DFT results

CuBiO3 [Pnma] was studied in r2SCAN, where its axial thermal expansivity (1/a)(da/dT) at room temperature equals 13.9 ppm/K, its coefficient of linear thermal expansion (CLTE) parallel to b at room temperature equals 8.4 ppm/K and its αc(300 K) equals -3.0 ppm/K.

NbBO4 [I4_1/amd] was studied in r2SCAN, where its axial thermal expansivity (1/a)(da/dT) at room temperature equals 3.6 ppm/K, its coefficient of linear thermal expansion (CLTE) parallel to b at room temperature equals 3.6 ppm/K and its αc(300 K) equals 2.9 ppm/K.

Within r2SCAN, InSc3N2 [P6_3/mmc] is found to have an axial thermal expansivity (1/a)(da/dT) at room temperature of 8.9 ppm/K, a coefficient of linear thermal expansion (CLTE) parallel to b at room temperature of 8.9 ppm/K and an αc(300 K) of 7.5 ppm/K.

Measurements on Mn3O4 (I41/amd) find a linear thermal expansion coefficient of 8.8 10⁻⁶/K (298 to 1073 K). Within r²SCAN+U, Mn3O4 [I41/amd] is found to have an axial thermal expansivity (1/a)(da/dT) at room temperature of 1.9 ppm/K, a coefficient of linear thermal expansion (CLTE) parallel to b at room temperature of 1.9 ppm/K and an αc(300 K) of 17.5 ppm/K.

When ZnS (P63mc) is measured, the linear thermal expansion coefficient is 6.2 10⁻⁶/K (wurtzite 2H, 298 K, average coefficient). wurtzite ZnS [P6_3mc] was studied in r2SCAN, where its axial thermal expansivity (1/a)(da/dT) at room temperature equals 7.5 ppm/K, its coefficient of linear thermal expansion (CLTE) parallel to b at room temperature equals 7.5 ppm/K and its αc(300 K) equals 6.6 ppm/K.

Within r2SCAN, NiCoSi4 [P4/mmm] is found to have an axial thermal expansivity (1/a)(da/dT) at room temperature of 8.7 ppm/K, a coefficient of linear thermal expansion (CLTE) parallel to b at room temperature of 8.7 ppm/K and an αc(300 K) of 7.6 ppm/K.

stannite Cu2CdGeSe4 [I-42m] was studied in r2SCAN, where its axial thermal expansivity (1/a)(da/dT) at room temperature equals 9.9 ppm/K, its coefficient of linear thermal expansion (CLTE) parallel to b at room temperature equals 9.9 ppm/K and its αc(300 K) equals 8.9 ppm/K.

RhMnAs [P-62m] was studied in r2SCAN, where its axial thermal expansivity (1/a)(da/dT) at room temperature equals 11.9 ppm/K, its coefficient of linear thermal expansion (CLTE) parallel to b at room temperature equals 11.9 ppm/K and its αc(300 K) equals 17.1 ppm/K.

Experiment gives Sc (P63/mmc) a linear thermal expansion coefficient of 7.6 10⁻⁶/K (α, hcp (A3), in the basal plane, 297 K) and a linear thermal expansion coefficient of 15.3 10⁻⁶/K (along c, 295 K, CRC Handbook rare-earth table). Within r2SCAN, hcp Sc [P63/mmc] is found to have an axial thermal expansivity (1/a)(da/dT) at room temperature of 10.8 ppm/K, a coefficient of linear thermal expansion (CLTE) parallel to b at room temperature of 10.8 ppm/K and an αc(300 K) of 8.0 ppm/K.

Within r2SCAN, MAX-phase GaNb2C is found to have an axial thermal expansivity (1/a)(da/dT) at room temperature of 6.8 ppm/K, a coefficient of linear thermal expansion (CLTE) parallel to b at room temperature of 6.8 ppm/K and an αc(300 K) of 7.1 ppm/K.

3R-NbS2 was studied in r²SCAN+rVV10, where its axial thermal expansivity (1/a)(da/dT) at room temperature equals 6.9 ppm/K, its coefficient of linear thermal expansion (CLTE) parallel to b at room temperature equals 6.9 ppm/K and its αc(300 K) equals 11.5 ppm/K.

La2SiO5 [C2/c] was studied in r2SCAN, where its axial thermal expansivity (1/a)(da/dT) at room temperature equals 0.2 ppm/K, its coefficient of linear thermal expansion (CLTE) parallel to b at room temperature equals 12.8 ppm/K and its αc(300 K) equals 9.0 ppm/K.

Within r2SCAN, NiHfSi [Pnma] is found to have an axial thermal expansivity (1/a)(da/dT) at room temperature of 7.1 ppm/K, a coefficient of linear thermal expansion (CLTE) parallel to b at room temperature of 11.7 ppm/K and an αc(300 K) of 5.9 ppm/K.

Within r2SCAN, Al3CuP2Se2 [P-4m2] is found to have an axial thermal expansivity (1/a)(da/dT) at room temperature of 4.1 ppm/K, a coefficient of linear thermal expansion (CLTE) parallel to b at room temperature of 4.1 ppm/K and an αc(300 K) of 9.3 ppm/K.

Ba3Sc4O9 [R-3] was studied in r2SCAN, where its axial thermal expansivity (1/a)(da/dT) at room temperature equals 10.9 ppm/K, its coefficient of linear thermal expansion (CLTE) parallel to b at room temperature equals 10.9 ppm/K and its αc(300 K) equals 9.6 ppm/K.

Ir2SmSi2 [I4/mmm] was studied in r2SCAN, where its axial thermal expansivity (1/a)(da/dT) at room temperature equals 6.3 ppm/K, its coefficient of linear thermal expansion (CLTE) parallel to b at room temperature equals 6.3 ppm/K and its αc(300 K) equals 8.5 ppm/K.

delafossite InAgO2 [R-3m] was studied in r2SCAN, where its axial thermal expansivity (1/a)(da/dT) at room temperature equals 8.0 ppm/K, its coefficient of linear thermal expansion (CLTE) parallel to b at room temperature equals 8.0 ppm/K and its αc(300 K) equals 2.9 ppm/K.

Within r2SCAN, Sc2GeSe [R-3m] is found to have an axial thermal expansivity (1/a)(da/dT) at room temperature of 11.2 ppm/K, a coefficient of linear thermal expansion (CLTE) parallel to b at room temperature of 11.2 ppm/K and an αc(300 K) of 13.0 ppm/K.

Within r2SCAN, In3Rh [P4_2/mnm] is found to have an axial thermal expansivity (1/a)(da/dT) at room temperature of 10.5 ppm/K, a coefficient of linear thermal expansion (CLTE) parallel to b at room temperature of 10.5 ppm/K and an αc(300 K) of 8.0 ppm/K.

Sc3S [Cmcm] was studied in r2SCAN, where its axial thermal expansivity (1/a)(da/dT) at room temperature equals 8.9 ppm/K, its coefficient of linear thermal expansion (CLTE) parallel to b at room temperature equals 9.4 ppm/K and its αc(300 K) equals 18.7 ppm/K.

FeY2C4 [Ibam] was studied in r2SCAN, where its axial thermal expansivity (1/a)(da/dT) at room temperature equals 1.3 ppm/K, its coefficient of linear thermal expansion (CLTE) parallel to b at room temperature equals 12.7 ppm/K and its αc(300 K) equals 7.1 ppm/K.

When ZrO2 (P21/c) is measured, the linear thermal expansion coefficient is 7.7 10⁻⁶/K (monoclinic, ceramic, mean up to the stated temperature) and the linear thermal expansion coefficient is 8.12 10⁻⁶/K (monoclinic, polycrystal, 293 to 1453 K, transformed cubic single crystal, first cycle). Within r2SCAN, monoclinic ZrO2 is found to have an axial thermal expansivity (1/a)(da/dT) at room temperature of 5.7 ppm/K, a coefficient of linear thermal expansion (CLTE) parallel to b at room temperature of 1.9 ppm/K and an αc(300 K) of 9.7 ppm/K.

Within r2SCAN, TaB [Cmcm] is found to have an axial thermal expansivity (1/a)(da/dT) at room temperature of 4.8 ppm/K, a coefficient of linear thermal expansion (CLTE) parallel to b at room temperature of 5.4 ppm/K and an αc(300 K) of 4.4 ppm/K.

Within r²SCAN+rVV10, Sb4Te3 [R-3m] is found to have an axial thermal expansivity (1/a)(da/dT) at room temperature of 9.4 ppm/K, a coefficient of linear thermal expansion (CLTE) parallel to b at room temperature of 9.4 ppm/K and an αc(300 K) of 27.0 ppm/K.

In the lab, P (Cmce) shows a linear thermal expansion coefficient of 8.47 10⁻⁶/K (A17 orthorhombic, 298 to 750 K, synchrotron powder XRD) and a linear thermal expansion coefficient of 6.5 10⁻⁶/K (along c, 300 to 706 K, powder X-ray diffraction). black P [Cmce] was studied in r²SCAN+rVV10, where its axial thermal expansivity (1/a)(da/dT) at room temperature equals 4.4 ppm/K, its coefficient of linear thermal expansion (CLTE) parallel to b at room temperature equals 9.7 ppm/K and its αc(300 K) equals 8.0 ppm/K.

Fe3GaGe2 [P6/mmm] was studied in r2SCAN, where its axial thermal expansivity (1/a)(da/dT) at room temperature equals 11.9 ppm/K, its coefficient of linear thermal expansion (CLTE) parallel to b at room temperature equals 11.9 ppm/K and its αc(300 K) equals 10.3 ppm/K.

Within r2SCAN, Bi2Al4O9 [Pbam] is found to have an axial thermal expansivity (1/a)(da/dT) at room temperature of 1.7 ppm/K, a coefficient of linear thermal expansion (CLTE) parallel to b at room temperature of 7.0 ppm/K and an αc(300 K) of 4.8 ppm/K.

Ti5Ge3 [P63/mcm] was studied in r2SCAN, where its axial thermal expansivity (1/a)(da/dT) at room temperature equals 5.7 ppm/K, its coefficient of linear thermal expansion (CLTE) parallel to b at room temperature equals 5.7 ppm/K and its αc(300 K) equals 14.5 ppm/K.

Ge4TeSe3 [R3m] was studied in r²SCAN+rVV10, where its axial thermal expansivity (1/a)(da/dT) at room temperature equals 17.9 ppm/K, its coefficient of linear thermal expansion (CLTE) parallel to b at room temperature equals 17.9 ppm/K and its αc(300 K) equals -1.1 ppm/K.

Within r2SCAN, CuAu-type GaInP2 is found to have an axial thermal expansivity (1/a)(da/dT) at room temperature of 5.5 ppm/K, a coefficient of linear thermal expansion (CLTE) parallel to b at room temperature of 5.5 ppm/K and an αc(300 K) of 4.9 ppm/K.

Within r2SCAN, IrRu3O8 [Immm] is found to have an axial thermal expansivity (1/a)(da/dT) at room temperature of 1.1 ppm/K, a coefficient of linear thermal expansion (CLTE) parallel to b at room temperature of 6.0 ppm/K and an αc(300 K) of 6.4 ppm/K.

Within r²SCAN+U, CrLaTeO6 [P-31c] is found to have an axial thermal expansivity (1/a)(da/dT) at room temperature of 4.5 ppm/K, a coefficient of linear thermal expansion (CLTE) parallel to b at room temperature of 4.5 ppm/K and an αc(300 K) of 1.7 ppm/K.